Computed values

We ran HSE06 hybrid DFT on a sheet of Sb2Te3 (+1% biaxial strain in its plane) and found that its computed band gap is 0.92 eV.
We ran HSE06@PBE on Au2O3 (space group Fdd2, #43) (at 6 GPa) and found that its computed band gap is 2.47 eV.
When SiGe (space group P3m1) is calculated with DFT-LDA, the computed band gap is 0.47 eV. Experiment gives Si0.5Ge0.5 (alloy, amorphous) an optical gap of 1.43 eV (film, hydrogenated a-Si,Ge:H, about 50 at.% Ge, magnetron sputtered, Tauc plot).
We ran r²SCAN+D3(BJ) on SnSe2 (space group Ibam, #72) and found that its computed band gap is 1.59 eV. Experimentally, SnSe2 (CdI2 type (C6), P-3m1) has a band gap of 1.0 eV (indirect).
When ordered Mg0.5Zn0.5O (space group R-3m, #166) (-2.4% uniaxial strain along [1-100], other dimensions held) is calculated with DFT (PBEsol), the computed band gap is 2.64 eV. In experiments on Mg0.5Zn0.5O (alloy), the band gap is 4.5 eV (film).
When GeAs2S2Te2 (space group Imm2, #44) is calculated with rev-vdW-DF2, the computed band gap is 0.00 eV.
When GaPb2SbO6 (space group P4/mmm, #123) (+2% biaxial strain in the (100) plane) is calculated with PBE0@PBE, the computed band gap is 2.39 eV.
When SnHfSr2O6 (space group P4/mmm, #123) is calculated with r2SCAN meta-GGA, the computed band gap is 3.08 eV.
We ran rev-vdW-DF2 on ordered Zr0.5Ti0.5O2 (space group Cmmm, #65) (-1.5% uniaxial strain along [001]) and found that its computed band gap is 2.03 eV. As measured, unstrained Zr0.5Ti0.5O2 (alloy, Pbcn) has a band gap of 3.65 eV (diffuse reflectance at room temperature).
We ran DFT (PBE) on VZrSiGe (space group Pmm2, #25) (+2.4% biaxial strain in the (001) plane) and found that its computed band gap is 0.00 eV.
We ran rev-vdW-DF2 on Sn3TiS7Se (space group P3m1, #156) and found that its computed band gap is 0.19 eV.
When NbZnLiO4 (space group P4122, #91) (+1.6% uniaxial strain along [001]) is calculated with HSE06@PBE, the computed band gap is 4.95 eV.
When Cd2HgSeTe2 (space group I-4m2, #119) is calculated with HSE03, the computed band gap is 0.49 eV.
When CaSr2O3 (space group P-3m1, #164) is calculated with GW (G0W0@PBE), the computed band gap is 5.20 eV.
We ran DFT (PBE) on zincblende AlAs (-2% uniaxial strain along [111]) and found that its computed band gap is 1.33 eV. Measurements on unstrained AlAs (F-43m) find a band gap of 2.16 eV.
We ran DFT-LDA on ordered Rb0.5Li0.5Ta0.5Nb0.5O3 (space group R3, #146) (on the lattice of KLiTaNbO6) and found that its computed band gap is 2.83 eV.
When hexagonal BN is calculated with GW (G0W0@LDA), the computed band gap is 4.95 eV. Measurements on it find a band gap of 5.96 eV (hexagonal).
We ran DFT-LDA on ordered Ga0.75Al0.25Sb (space group Pmm2, #25) and found that its computed band gap is 0.37 eV.
We ran DFT-LDA on 21R-SiC and found that its computed band gap is 1.80 eV. In the lab, SiC (R3m) shows a band gap of 2.86 eV (21R, 4.2 K, indirect, exciton gap (exciton binding energy not added)).
We ran PBE+D3(BJ) on Ag4Li2O3 (space group P-3m1, #164) and found that its computed band gap is 0.00 eV.
When CaSr2F6 (space group Immm, #71) (at 10 GPa) is calculated with HSE06 hybrid DFT, the computed band gap is 9.78 eV.
We ran DFT (PBE) on Hg7S2Se5 (space group R3m) and found that its computed band gap is 0.00 eV.
When SnZrS3Se (space group P3m1, #156) (+1.5% biaxial strain in the (0001) plane) is calculated with rev-vdW-DF2, the computed band gap is 0.54 eV.
We ran PBE+SOC on PbInPtLi (space group F-43m, #216) and found that its computed band gap is 0.00 eV.
When Cd2CaP2 (space group P-3m1, #164) is calculated with GW (G0W0@PBE), the computed band gap is 1.45 eV. Experiment gives it a band gap of 1.58 eV (powder, photoluminescence).
When ordered CsPbCl2.5Br0.5 (space group Cmmm, #65) (+4.5% shear strain between [010] and [100]) is calculated with PBE0@PBE, the computed band gap is 3.19 eV.
We ran PW91 on InHfBaGe2 (space group Cmmm, #65) and found that its computed band gap is 0.00 eV.
We ran DFT (PBEsol) on Al3MoTi4 (space group Cm, #8) (-3% biaxial strain in the (100) plane, other dimensions held) and found that its computed band gap is 0.00 eV.
We ran PBE0 on InAlPAs (space group R3m) and found that its computed band gap is 2.22 eV.
When Si3GeSn2 (space group Imm2, #44) is calculated with HSE06 hybrid DFT, the computed band gap is 0.86 eV.
When Cd2AsBr (space group P3m1, #156) is calculated with PBE+D3(BJ), the computed band gap is 0.00 eV.
We ran HSE06 hybrid DFT on WS3 (space group P6/mmm, #191) and found that its computed band gap is 0.00 eV.